{"formula": "SnGeSSe", "sg": "R3m", "xc": "vdW-DF-cx", "remark": "doubtful: it relaxed to a cell whose proportions differ from the given one's by over 8%; without LO-TO splitting", "maximum zone-center phonon frequency (no LO-TO splitting) [1/cm]": 204}
{"formula": "LaOs2Si2", "sg": "I4/mmm, tetragonal", "xc": "PBE", "lattice parameter a [Å]": 4.239, "c-axis lattice parameter [Å]": 10.04, "ρ [g/cm³]": 10.59, "⟨d_NN⟩ [Å]": 2.586, "observed": "a = 4.199 Å"}
{"formula": "WC-type niobium mononitride", "xc": "PW91", "remark": "doubtful: it includes the strain energy of another functional's geometry", "total energy per atom referenced to the wurtzite (B4) structure [meV/atom]": -374.2}
{"formula": "rubidium tetrabromopalladate(II)", "sg": "P4/mmm, tetragonal", "xc": "HSE06@PBE", "theoretical band gap [eV]": 2.74}